Calculated properties

DFT-PBEsol run on In2AlP2As [P3m1] finished: calculated band gap E_g = 0.6 eV
DFT (LDA) run on Pd2Te2SeS [P3m1] finished: calculated band gap E_g = 0.0 eV
DFT-PBE run on LaBiAl2O6 [P42/mcm] finished: calculated band gap E_g = 2.8 eV
HSEsol run on CsScMo2O8 [P-3m1], +1% uniaxial strain along [1-100], other dimensions held finished: calculated band gap E_g = 5.1 eV
DFT (r2SCAN) run on MgZn2O3 [P3m1], +0.75% biaxial strain in the (0001) plane finished: calculated band gap E_g = 1.7 eV [experiment: MgZn2O3 (alloy, P63mc): band gap = 3.99 eV (film, optical transmission)]
PBE0 run on rocksalt CsBr, at 3 GPa finished: calculated band gap E_g = 6.6 eV [experiment: CsBr (CsCl type, Pm-3m) at ambient pressure: band gap = 7.3 eV (mostly low-temperature values)]
DFT-PBEsol run on B2 NiAl [Pm-3m], +1% uniaxial strain along [111] finished: calculated band gap E_g = 0.0 eV [experiment: unstrained NiAl (CsCl structure, Pm-3m): band gap = 0 eV (metallic, no gap)]
DFT (LDA) run on Sc2Se2Te [I-4m2] finished: calculated band gap E_g = 0.0 eV